Calculated properties

- alpha-BiFeO3, under an applied pressure of 2 GPa: MACE-MPA-0 (machine-learned potential) average volume per atom 12.9 Å3/atom [expt.: BiFeO3 (R3c) at ambient pressure: volume = 12.40 Å³/atom (10 K, diffraction)]
- monoclinic Ga1 In1 Te4 Zn1 (space group C2): WC (remark: doubtful) CBM effective mass 0.09 m0